Task: estimate the r2SCAN+U+rVV10 result for brannerite-type manganese metavanadate (space group C2/m).
Answer: calculated minimum vertical gap between the valence and conduction bands 1.23 eV
As measured, MnV2O6 (C2/m) has a smallest direct gap of 1.44 eV (powder, diffuse reflectance).

Task: estimate the r2SCAN result for Cu2FeHfS4 (space group P-4m2).
Answer: formation enthalpy -0.74 eV/atom

Task: estimate the r2SCAN result for lithium nitridovanadate (Li7VN4) (space group P-43m).
Answer: formation enthalpy -0.87 eV/atom

Task: estimate the r2SCAN result for SrCO3 (space group P212121).
Answer: formation enthalpy -2.41 eV/atom
In experiments on SrCO3 (Pnma), the formation enthalpy is -1220.1 kJ/mol, or -2.5291 eV/atom (298 K).